DFT results

## lanthanum lutetium oxide (P-3m1, trigonal), pressure: 3 GPa
PBE0@PBE results
computed energy gap: 6.15 eV
expt.: LaLuO3 (Pnma): optical gap = 5.6 eV (at an unstated temperature, on a single crystal)

## diamond cubic Si (Fd-3m)
PET-OMAD-S (machine-learned potential) results
G_VRH: 50.73 GPa
Young's modulus (Voigt–Reuss–Hill average): 127.6 GPa
C11: 137.5 GPa
C12: 63.04 GPa
C44: 62.43 GPa
Poisson's ratio (Hill): 0.258
expt.: shear modulus = 66.2 GPa, Young's modulus = 162 GPa, C11 = 165.64 GPa (diamond, single crystal), C12 = 63.9 GPa (diamond, single crystal, pure), C44 = 79.6 GPa (single crystal, 298 K, adiabatic), Poisson's ratio = 0.27 (298 K)

## ordered Ti0.5Zr0.5N (P-6m2, hexagonal)
WC results
density of electronic states g(E) within roughly 0.2 eV on either side of the Fermi level: 0.262 states/eV per atom

## Nb9Mn2Ni2Ge (I4/mcm)
PBE results
net spin moment: 0.28 μB/atom

## Hf2ZrVO8 (Pmm2)
rSCAN results
largest atomic spin magnetic moment: 1.117 μB

## LuBa2Cu3O6 (P4/mmm, tetragonal), under uniaxial strain of +0.8% in the [001] direction
r²SCAN results
average transverse strain: -0.104 %

## Hf2VWSi4 (Pmmm, orthorhombic)
PBE results
average volume per atom: 15.6 Å³ per atom

## GeSi6C7 (R3m, rhombohedral), pressure: 6 GPa
vdW-DF-cx results
density of electronic states g(E) within roughly 0.4 eV on either side of the Fermi level: 0.206 states/eV per atom

## AuAl2Bi2 (C2/c, monoclinic)
PBEsol results
heat of formation: -0.07 eV per atom

## chalcopyrite silver indium sulfide (I-42d, tetragonal), (110) in-plane biaxial strain of +2%
PET-OMat-S (machine-learned potential) results
average volume per atom: 25.7 Å³ per atom
expt.: unstrained AgInS2 (I-42d): volume = 24.16 Å³/atom (diffraction)

## ZrTi2VSi4 (Pmmm, orthorhombic), pressure: 10 GPa
PBEsol results
unit cell dimension a: 3.519 Å
lattice constant b: 4.165 Å
lattice parameter c: 7.508 Å
density: 5.285 g cm⁻³
average nearest-neighbor distance: 2.538 Å
minimum first-shell coordination distance d_min of Ti: 2.495 Å

## Sc3SbSeTe5 (Cm, monoclinic)
PBE results
average volume per atom: 31.4 Å³ per atom